Formula	Symmetry	Case	Theory	Result	lab value
InGaScAlO6	Cm	-	mBJ	calculated smallest direct gap 4.797 eV	-
chalcopyrite MgSiP2	I-42d	+3% biaxial strain in the (001) plane	mBJ	calculated smallest direct gap 1.893 eV	unstrained MgSiP2 (I-42d): band gap 2.2 eV
B2 AgMg	Pm-3m	-	vdW-DF-C09	density of states within about 0.2 eV of the Fermi level 0.284 states/eV per atom; mean Fermi velocity 13.03 10⁵ m/s	-
NbVO4	I41md	-4.5% uniaxial strain along [001]	GGA-PBEsol	magnetic moment 0.29 μB per atom	-